Computed values

r²SCAN predicts that a neutral missing nitrogen atom (next to 2 Hf and 4 Zr) in monoclinic Hf2Zr5NbN8 [P2/m, No. 10] (32-site supercell, all Δμ = 0 relative to the elemental phases) (remark: doubtful) has a defect formation enthalpy ΔHf of 3.64 eV.
HISS gives a neutral scandium interstitial in trigonal Sc6PtTe2 [P31m, No. 157] (calculated in a cell of 27 atoms) a near-Fermi-level density of states (DOS, window half-width ≈ 0.4 eV) of 0.582 states/eV per atom.
r2SCAN+SOC gives Al substituting for Si in La2Ru2GeSi [P4mm] (1 in 4) a ΔE_sub of 0.94 eV.
GGA-PBEsol predicts that tetragonal SrCu2Si2(100) surface [I4/mmm, No. 139] (8.3 Å thick) has a specific surface energy of 1.25 J/m².
r2SCAN-L predicts that cubic iron monoaluminide (FeAl) [Pm-3m, No. 221] has a near-Fermi-level density of states (DOS, window half-width ≈ 0.4 eV) of 1.111 states/eV per atom, a spin polarization around the Fermi energy of -70.95 % and a maximum site-projected spin moment of 0.733 μ_B. Experiment gives FeAl (Pm-3m) an ordered moment of 0 μB (for Fe).
GGA-PBEsol predicts that tetragonal Na4SnSe4(101) surface [P-421c, No. 114] (10.8 Å thick) has an E_vac − E_CBM of 2.97 eV.
HSE predicts that substitutional lead on the gallium site in monoclinic Sr2ScGaO5 [Cm, No. 8] (site fraction 1/4) has a theoretical largest gap near EF of 2.151 eV, a theoretical HOMO-LUMO energy gap ΔEHL of 1.326 eV, a net spin magnetization integrated over the cell of 1 μ_B and a maximum site-projected spin moment of 0.188 μ_B.
MS-PBEl gives a neutral O interstitial in IrGaO4 [I41md] (24-atom cell) a near-Fermi-level density of states (DOS, window half-width ≈ 0.4 eV) of 0.423 states/eV per atom.
GGA-PBEsol gives tetragonal FeBi2 [I4/mcm, No. 140] a near-Fermi-level density of states (DOS, window half-width ≈ 0.4 eV) of 0.947 states/eV per atom, a spin polarization around the Fermi energy of -57.78 % and a maximum site-projected spin moment of 2.475 μ_B.
r²SCAN gives substitutional silicon on the arsenic site (site 5 of 6) in triclinic Ga5BAs6 [P1, No. 1] (site fraction 1/24) an a of 3.888 Å, a unit-cell edge length b of 6.782 Å, a unit-cell edge length c of 10.33 Å, a doped-site bond distance d_avg, averaged over the 4 nearest neighbours of 2.312 Å and a change in average atomic volume of -0.399 %.
HSE gives a neutral fluorine interstitial in rhombohedral RbAuF6 [R-3, No. 148] (24-site supercell, all Δμ = 0 relative to the elemental phases) a defect formation enthalpy ΔHf of 0.98 eV.
rev-vdW-DF2 gives trigonal Co2AlSi2 [P-3m1, No. 164] a near-Fermi-level density of states (DOS, window half-width ≈ 0.4 eV) of 0.336 states/eV per atom.
GGA-PBEsol gives a neutral missing manganese atom in hexagonal manganese diboride (MnB2) [P6/mmm, No. 191] (calculated in a cell of 24 atoms) a near-Fermi-level density of states (DOS, window half-width ≈ 0.4 eV) of 0.323 states/eV per atom, a spin polarization around the Fermi energy of 18.97 %, a net spin magnetization integrated over the cell of 3.668 μ_B and a maximum site-projected spin moment of 2.252 μ_B.
GGA-PBEsol predicts that a neutral I vacancy (site 3 of 3) in TlIn4I5 [R-3m] (30-atom cell) has a theoretical largest gap near EF of 0.899 eV and a theoretical HOMO-LUMO energy gap ΔEHL of 0.000 eV.
GGA-PBEsol predicts that tetragonal MgLa2Zn(110) surface [P4/mmm, No. 123] (5.3 Å thick) has a near-Fermi-level density of states (DOS, window half-width ≈ 0.2 eV) of 0.978 states/eV per atom.
HSE gives substitutional chlorine on the tellurium site in triclinic Sn3AsTe2 [P-1, No. 2] (site fraction 1/12) a near-Fermi-level density of states (DOS, window half-width ≈ 0.4 eV) of 0.330 states/eV per atom.
GGA-PBEsol gives orthorhombic TlO4Cl(100) surface (9.3 Å thick) an ionization potential of 7.24 eV.
r²SCAN predicts that a film, in (11-20) orientation, of RbMgCrBr6 (~10 Å thick, outermost Br replaced by Cl) has an E_vac − E_CBM of 5.37 eV.
HSE predicts that tetragonal Cd3SnSe4(100) surface [I-42m, No. 121] (12.5 Å thick) has a ⟨dNN⟩ of 2.578 Å, a film thickness (nucleus to nucleus) of 12.02 Å and a shortest nearest-neighbor distance of 2.488 Å.
PET-OMat-S (machine-learned potential) predicts that Ru substituting for Rh (next to 12 Rh) in TaRh7 [Fm-3m] (1 in 28) has a ΔE_sub of -0.01 eV.
EAM (force field) gives tetragonal Ti2Co5Cu [I4/mmm, No. 139] an elastic Debye temperature θD of 379.4 K.
GGA-PBEsol predicts that a neutral missing zirconium atom (site 1 of 2) in rhombohedral Zr4NbN5 [R-3m, No. 166] (30-site supercell, all Δμ = 0 relative to the elemental phases) has a defect formation enthalpy ΔHf of 3.25 eV.
r2SCAN+SOC predicts that K substituting for Bi in rhombohedral Bi [R-3m] (1 in 32) (remark: doubtful: it includes the strain energy of another functional's geometry) has a ΔE_sub of -0.09 eV.
GGA-PBEsol predicts that substitutional gallium on the cobalt site in L12 VCo3 (site fraction 1/24) has a ΔE_sub of -0.19 eV.